{"formula": "GaAl₅N₅As", "sg": "P1", "case": "-2.4% biaxial strain parallel to (001)", "xc": "PET-MAD-S 1.6 (machine-learned potential)", "volume per atom [Å³ per atom]": 12}
{"formula": "MgCd2Zn2O5", "sg": "I-4m2", "case": "+1.6% biaxial strain in the (001) plane", "xc": "r²SCAN", "volume per atom [Å³ per atom]": 14}
{"formula": "Bi₂S₂Se", "sg": "Immm", "xc": "WC", "volume per atom [Å³ per atom]": 29}
{"formula": "LiHS", "sg": "Pmc2₁", "xc": "r²SCAN", "volume per atom [Å³ per atom]": 16, "observed": "volume = 15.81 Å³/atom (diffraction)"}
{"formula": "Si₂CSn", "sg": "Pmm2", "case": "under an applied pressure of 3 GPa", "xc": "PBEsol", "volume per atom [Å³ per atom]": 16}
{"formula": "GaIr₂Ti", "sg": "I4/mmm", "xc": "r²SCAN", "volume per atom [Å³ per atom]": 14}
{"formula": "Ga₃CuAgNi₃", "sg": "Pmm2", "case": "-1.5% biaxial strain parallel to (100)", "xc": "PBEsol", "volume per atom [Å³ per atom]": 13}
{"formula": "MoZrVTe6", "sg": "Cm", "xc": "rVV10", "volume per atom [Å³ per atom]": 28}
{"formula": "Zr2MnCd", "sg": "P4/mmm", "case": "at 7.5 GPa", "xc": "HSE06", "volume per atom [Å³ per atom]": 18}
{"formula": "Ba2TiSnO6", "sg": "P4/mmm", "case": "-0.75% uniaxial strain along [001]", "xc": "PET-OMat-S (machine-learned potential)", "volume per atom [Å³ per atom]": 14}
{"formula": "AlNi₁₂Si₃", "sg": "P4/mmm", "case": "+1.5% uniaxial deformation along [001]", "xc": "PET-OMat-S (machine-learned potential)", "volume per atom [Å³ per atom]": 11}
{"formula": "CoRhRu", "sg": "P3m1", "xc": "PET-OMat-S (machine-learned potential)", "volume per atom [Å³ per atom]": 13}